DFT results

- Ba2O9V3 (space group P2_1), +2.25% uniaxial strain along [001]: PBEsol+U net magnetic moment 0.07 μB/atom
- Fe2GeSiY (space group I4mm): mBEEF (remark: doubtful: it relaxed to a cell whose proportions differ from the given one's by over 8%) net magnetic moment 1.01 μB/atom
- Co4FePd (space group P2/m): GGA-PBEsol net magnetic moment 1.62 μB/atom
- LiNiSiY (space group F-43m), on the lattice of LiYPdSi: GGA-PBEsol net magnetic moment 0.00 μB/atom
- MnAu4 (space group C2/m): r²SCAN (remark: not the ground state) net magnetic moment 0.00 μB/atom; vs observed: MnAu4 (Ni4Mo type, I4/m): saturation moment per atom = 0.83 μB (0 K, ordered state)
- FeGaMnNi (space group F-43m): PBEsol+SOC net magnetic moment 1.01 μB/atom; vs observed: saturation moment per atom = 0.8625 μB (5 K, SQUID magnetometry)
- Se4VZr (space group C2/m): r2SCAN-L net magnetic moment 0.18 μB/atom
- CCrN2Nb2 (space group Immm): rev-vdW-DF2 net magnetic moment 0.00 μB/atom
- Al4CoCuTa4 (space group Amm2): r²SCAN net magnetic moment 0.16 μB/atom
- VO2At (space group Cmcm): r2SCAN+D3(BJ) net magnetic moment 0.24 μB/atom
- CoCrN2 (space group P6_3mc), on the lattice of CoMoN2: MS-PBEl net magnetic moment 0.66 μB/atom
- Rb2LiMoF6 (space group Fm-3m), on the lattice of K2LiMoF6: GGA-PBEsol net magnetic moment 0.30 μB/atom
- GeS4Se2V2 (space group P-3m1): rVV10 net magnetic moment 0.21 μB/atom
- As2FeIrRb (space group I-4m2): optB88-vdW net magnetic moment 0.06 μB/atom
- Gd2O2Se (gadolinium oxyselenide) (space group P-3m1): r²SCAN net magnetic moment 2.80 μB/atom
- AlCoIrTa (space group R3m): AM05 net magnetic moment 0.00 μB/atom
- GaLiMn2O4 (space group I-42m): TASK (remark: not the ground state) net magnetic moment 1.25 μB/atom
- Mn2As (space group P4/nmm), +3% uniaxial strain along [100], other dimensions held: mTASK net magnetic moment 2.93 μB/atom
- Cu3Au-type Pt3V, -2% uniaxial strain along [111]: r²SCAN (remark: doubtful) net magnetic moment 0.33 μB/atom; vs observed: unstrained Pt3V (Pm-3m): saturation moment per atom = 0.025 μB (4.2 K, high-field magnetization to 150 kOe)
- CrSeTe (space group P3m1): rVV10 net magnetic moment 0.79 μB/atom
- Co3Ru2 (space group C2/m): GGA-PBEsol net magnetic moment 0.86 μB/atom
- Cd2Fe3Si (space group R-3m), +1.6% biaxial strain in the (0001) plane: mBEEF net magnetic moment 1.25 μB/atom
- Co2CrMnTa2 (space group C2/m): GGA-PBEsol net magnetic moment 0.07 μB/atom
- ordered CoAlSi0.5Ge0.5 (space group Imma): r2SCAN+rVV10 net magnetic moment 0.17 μB/atom
- NiPd5V2 (space group I4/mmm): r²SCAN (remark: doubtful) net magnetic moment 0.33 μB/atom
- FePt5 (space group Cmmm): r²SCAN net magnetic moment 0.87 μB/atom
- fluorite-type chromium dioxide (space group Fm-3m): LDA+U net magnetic moment 0.67 μB/atom; vs observed: CrO2 (rutile, P42/mnm): saturation moment per atom = 0.67 μB (0 K)
- Cl6CoCs2 (space group Fm-3m): HSE net magnetic moment 0.11 μB/atom
- AsFeOSi (space group P4mm): AM05 (remark: not the ground state) net magnetic moment 0.00 μB/atom
- W2MnCo3Ga2 (space group I4mm): GGA-PBEsol net magnetic moment 0.13 μB/atom
- Co2InTa (space group Fm-3m): r2SCAN+rVV10 net magnetic moment 0.50 μB/atom
- FeI4Li (space group I-4): GGA-PBEsol (remark: not the ground state) net magnetic moment 0.83 μB/atom